Calculated properties

## Ag$_3$ScAs$_2$O$_8$ [C2/m]
PBEsol results
remark: without LO-TO splitting
highest optical phonon frequency at Γ: 819 cm-1

## Nb$_2$Sr$_2$O$_7$ [Cmc2$_1$]
HSE06 results
mean atomic volume: 14 A^3/atom
experiment: volume 13.58 Å³/atom (diffraction)

## WMoRu4Rh2 [Amm2], on the lattice of WMoRu4Ag2
PBEsol results
D(E) averaged from about 0.2 eV below to about 0.2 eV above E$_F$: 0.672 states/eV per atom

## Ta3AlC2 [P63/mmc], +1.5% uniaxial strain along [1-100]
HSE06 results
mean atomic volume: 13 A^3/atom
experiment: unstrained Ta3AlC2 (P63/mmc): volume 13.18 Å³/atom (293 K, diffraction)

## MoC [Cmcm], at p = 4 GPa
PBEsol results
remark: without LO-TO splitting
highest optical phonon frequency at Γ: 572 cm-1

## Co$_2$MnLu$_2$ [Immm]
PBEsol+SOC results
net spin moment: 0.5 μB per atom

## L12 AgPt$_3$ [Pm$\bar{3}$m], +1% uniaxial deformation along [110]
optB86b-vdW results
mean atomic volume: 16 A^3/atom
experiment: unstrained AgPt3 (Pm-3m): volume 14.83 Å³/atom (diffraction)

## MoPt2-type VPt2 [Immm], -2.25% biaxial strain in the (010) plane
HSE06 results
remark: without LO-TO splitting
highest optical phonon frequency at Γ: 242 cm-1

## SnCoAg$_2$ [P6$_3$/mmc], same cell size and shape as Mg$_2$CoSn
PBEsol results
avg. NN distance r$_{NN}$: 2.668 Å
average distance from the Ag site to its 11 nearest neighbors: 2.905 Å

## Al$_2$Ba$_2$Se$_5$ [P$\bar{3}$m1]
rVV10 results
remark: without LO-TO splitting
highest optical phonon frequency at Γ: 414 cm-1

## D019 SnFe$_3$ [P6$_3$/mmc], biaxial ε$_∥$ = +1.2%, (0001) plane
HSE06 results
mean atomic volume: 15 A^3/atom
experiment: unstrained SnFe3 (P63/mmc): volume 13.98 Å³/atom (diffraction)

## HfCdN$_2$ [R$\bar{3}$m], biaxial ε$_∥$ = -0.8%, (0001) plane
r2SCAN results
mean atomic volume: 13 A^3/atom

## WSr$_2$CO$_6$ [P$\bar{1}$]
vdW-DF3-opt1 results
remark: doubtful
m$_e$*: 0.37 m_0

## ZrGeS3Te [P3m1], at the lattice parameters of ZrSnS3Te
rVV10 results
calculated bandgap: 0.0 eV

## NbCo2B4 [Immm]
HSE06 results
remark: without LO-TO splitting
highest optical phonon frequency at Γ: 833 cm-1

## rocksalt BaO [Fm$\bar{3}$m], at p = 2 GPa
r2SCAN results
mean atomic volume: 21 A^3/atom

## N$_2$IBrCl$_2$ [P$\bar{1}$]
rVV10 results
remark: doubtful: the cell may not be fully relaxed
maximum zone-centre vibrational frequency of the computational cell: 2301 cm-1

## H-phase AlTi$_2$N
SCAN+rVV10 results
D(E) averaged from about 0.2 eV below to about 0.2 eV above E$_F$: 0.432 states/eV per atom

## NiCoP [P4/nmm]
LDA results
D(E) averaged from about 0.2 eV below to about 0.2 eV above E$_F$: 0.240 states/eV per atom

## 2H-AuAlO2 [P63/mmc]
LAK results
formation energy per atom: -2.1 eV/atom

## Al$_5$P$_3$As$_2$ [R3m]
HSE06 results
remark: without LO-TO splitting
highest optical phonon frequency at Γ: 467 cm-1

## InAl$_4$P$_4$Sb [I$\bar{4}$]
PET-MAD-S 1.6 (machine-learned potential) results
polycrystalline shear wave velocity: 3.375 km s⁻¹
elastic-constant Debye temperature T$_D$: 392.3 K

## PbSr$_3$Te$_4$ [P4/mmm]
r2SCAN results
lowest q = 0 optical phonon frequency ν$_{opt}$ (minus sign if imaginary): -27.15 cm-1
mean clamped-ion dielectric constant: 8.081
directionally averaged long-wavelength refractive index: 2.843

## TiNb3Ru [R3m]
SCAN results
D(E) averaged from about 0.4 eV below to about 0.4 eV above E$_F$: 0.896 states/eV per atom